Calculated properties

K3WO3F3 (R3); r²SCAN+D3(BJ); lowest zone-center optical phonon frequency (negative if imaginary): 70.55 cm^-1; mean electronic dielectric constant ε_∞: 2.377; orientationally averaged refractive index in the long-wavelength limit: 1.542; birefringence Δn (n_e − n_o): -0.065
Mn3CoB2 (Fmm2); r2SCAN meta-GGA; net magnetization: 1.30 μB per atom
ordered Mg0.25Hg0.25Zn0.5S (R3m), (0001)-plane biaxial strain: +2.4%; r2SCAN meta-GGA; E_strained − E_unstrained: 8.930 meV atom⁻¹; ⟨σ_∥⟩ (tension positive): 2.663 GPa
Ni2AgZn (Fm-3m), at 16 gigapascals; WC; cell volume per atom: 11.7 A^3/atom
Ta2O5 (C2/m), -2% biaxial strain in the (100) plane; HISS+SOC; calculated band gap: 5.53 eV; vs expt.: unstrained Ta2O5 (Amm2): band gap = 4.0 eV (powder, diffuse reflectance)
ordered In0.5Al0.5N (Pmn21); vdW-DF3-opt2; calculated band gap: 0.99 eV; vs expt.: In0.5Al0.5N (alloy, wurtzite, P63mc): optical gap = 2.56 eV (film, sputtered on sapphire, degenerate n-type 10^20-10^21 cm-3, Burstein-Moss shifted)
ordered BeTe0.75Se0.25 (Amm2), (010)-plane biaxial strain: +2%; HSE06 hybrid DFT; lowest zone-center optical phonon frequency (negative if imaginary): 33.51 cm^-1
Ru2Cu (R32), on the lattice of Ru2Pt; WC; electronic density of states near the Fermi level (within about 0.2 eV): 1.446 states/eV per atom